First-principles data

Formula  Space group  System  Functional  Calculated band gap [eV]  observed
V2Au  P-1  -  HISS  0.00  -
TiPSe  Immm  -  r²SCAN  0.00  -
Ru  Fmm2  -  GGA-PBEsol  0.00  Ru (hexagonal, P63/mmc): band gap = 0 eV (a metal, no gap)
Sc2ZnSb  Amm2  at the lattice parameters of Y2ZnSb  HSE  0.00  -
Ta2Nb2CN  P3m1  (0001) biaxial strain, ε_∥ = +2%, ε_⊥ = 0  r2SCAN+SOC  0.00  -
Sr3OSe2  P-3m1  -  DD-r2SCANH  3.61  -
AuNi2Sn  P4/mmm  -  HSE12+SOC  0.00  -
pseudobrookite-type magnesium dititanate  -  -  DD-RSH-CAM+SOC  5.97  band gap = 3.4 eV (pseudobrookite)
Na3IF2  P-3m1  -  HSE  2.18  -
Ga2BN2P  Imm2  ε_[001] = +1%, uniaxial  HSEsol  2.03  -
RuAsTe  P2_1/c  -  HSE  0.85  -
BaSrMgMoO6  F-43m  at 20 GPa  DD-r2SCANH  4.32  -
Hf3Ru6In2Ga  Immm  -  BEEF-vdW  0.00  -
MgZn3O4  P-43m  -  HSE  3.04  Mg0.25Zn0.75O (alloy, wurtzite, P63mc): band gap = 3.8 eV (film, 300 K, optical absorption)
Ta3Nb5Pt2  Amm2  +3.6% shear strain between [010] and [100]  HSE  0.00  -
Na3MnH6  R-3  (11-20) biaxial strain, ε_∥ = -3.6%, ε_⊥ = 0  GGA-PBEsol  0.00  -
MgSnPAs  I212121  -  HSE12  1.93  -
Ga3Al2AsSb4  Imm2  ε_[010] = +1.5%, uniaxial  GW (G0W0 from HSE06)  1.03  -
SrAl4O7  C2/c  -  HSE  5.55  SrAl4O7 (C2/c): optical gap = 5.11 eV (powder, doped with 15% Dy3+, combustion synthesis, UV absorption)
Nb3B4  Immm  sheared by +4.5% between the [010] and [001] axes  HSE  0.00  unstrained Nb3B4 (Immm): band gap = 0 eV (metallic, no gap)
BeAg2TiS4  I-42m  -3% uniaxial strain along [100]  r²SCAN  1.13  -
BaSrCdMoO6  F-43m  -  HSE  3.73  -
ScInN2  I41/amd  -  HSEsol  2.38  -
3R-MoS2  R3m  +2% uniaxial strain along [0001]  DSH  1.60  -